Simulation summary

## trigonal PbZnSSe (P3m1)
DFT-LDA results
remark: doubtful: the gap is so narrow that the bands may be inverted
direction-averaged hole mass mh (harmonic mean): 0.178 m_e

## trigonal La3AlO6 (P3m1)
GGA-PBE results
theoretical band gap Eg: 2.4 eV

## orthorhombic Zn5SSe3Te (Imm2), -1.5% biaxial strain in the (001) plane
DFT-LDA results
electron effective mass m*: 0.10 m_e

## tetragonal Pd3Ni3Mn2N2 (P4mm), -1.6% uniaxial strain along [001]
SevenNet-l3i5 (machine-learned potential) results
strain energy Es: 2.025 meV per atom
σ_uniaxial (tensile > 0): -3.384 GPa

## hexagonal Ti6GaSb (P-6m2)
PET-OMat-S (machine-learned potential) results
remark: without LO-TO splitting
highest-frequency Γ mode without LO–TO splitting: 266 cm⁻¹

## delafossite CuScO2 (R-3m)
SCAN results
electron effective mass m*: 0.69 m_e

## monoclinic HfSnTi2O8 (P2)
GGA-PBE results
atomic volume: 13 A^3/atom

## trigonal MgPb2Zn5Te8 (P3m1)
GGA-PBE results
electron effective mass m*: 0.65 m_e

## monoclinic FePdOSe (Pm)
DFT-LDA results
theoretical band gap Eg: 0.0 eV

## Ba2ZrNbO6 (P4/mmm)
SevenNet-l3i5 (machine-learned potential) results
elastic tensor component C44: 63.60 GPa
Poisson's ratio (Hill): 0.283
polycrystalline longitudinal sound velocity: 6.384 km s⁻¹
transverse sound velocity vt of the polycrystalline aggregate: 3.512 km s⁻¹
Debye temperature derived from elastic moduli: 473.7 K

## PbF2 (Fm-3m), at 2.5 GPa
GGA-PBEsol results
remark: doubtful
direction-averaged hole mass mh (harmonic mean): 4.450 m_e

## rhombohedral CdHgTe2 (R3m)
Stillinger-Weber (force field) results
atomic volume: 34 A^3/atom

## tetragonal Rb2Sn2H5Br (P4/mmm), at 1 GPa
r²SCAN results
remark: doubtful
DOS within ~0.2 eV of EF: 0.060 states/eV per atom

## cubic Co3N4 (Fd-3m)
GGA-PBE results
mass density: 6.278 g/cc
⟨dNN⟩: 1.833 Å
a: 7.898 Å
average distance from the N site to its 4 nearest neighbors: 1.894 Å

## Fe3NiN (Pm-3m), at 1.5 GPa
GGA-PBEsol results
magnetic moment per atom: 1.5 μB/atom
experimental value: Fe3NiN (Pm-3m) at ambient pressure: saturation moment per atom = 1.44 μB

## W3MoO12 (P4/mmm), -0.5% biaxial strain in the (001) plane
SevenNet-0 (machine-learned potential) results
strain energy Es: 1.364 meV per atom
mean in-plane normal stress in the tension-positive convention: -3.080 GPa

## tetragonal Pb2ZrTiO6 (P4mm), -3% biaxial strain in the (100) plane, other dimensions held
GGA-PBEsol results
theoretical direct gap Eg,dir: 2.529 eV

## trigonal Zr3WMo2N6 (P3m1)
r²SCAN results
a: 2.999 Å
unit cell dimension c: 17.25 Å
mass density: 9.066 g/cc
⟨dNN⟩: 2.231 Å
minimum first-shell distance around Mo: 2.189 Å
distance from molybdenum to the furthest atom in its first coordination sphere: 2.246 Å

## tetragonal Mg2SnSiN4 (I-4), -3% biaxial strain in the (001) plane
GGA-PBEsol results
atomic volume: 12 A^3/atom

## AgAl3 (P4/mmm), on the lattice of CoAl3
GGA-PBE results
remark: without LO-TO splitting
highest-frequency Γ mode without LO–TO splitting: 388 cm⁻¹

## β-quartz GeO2 (P6_222)
GGA-PBE results
theoretical band gap Eg: 3.0 eV
experimental value: GeO2 (rutile, P42/mnm): band gap = 4.68 eV (10 K, optical absorption)

## orthorhombic MgZnHgTe3 (Imm2), -1% biaxial strain in the (001) plane
SCAN results
electron effective mass m*: 0.08 m_e

## orthorhombic IrCoSi2 (Pmn2_1), on the lattice of IrPtSi2
DFT-LDA results
DOS within ~0.2 eV of EF: 0.796 states/eV per atom

## orthorhombic Al4P3As (Amm2)
GGA-PBEsol results
remark: without LO-TO splitting
highest-frequency Γ mode without LO–TO splitting: 426 cm⁻¹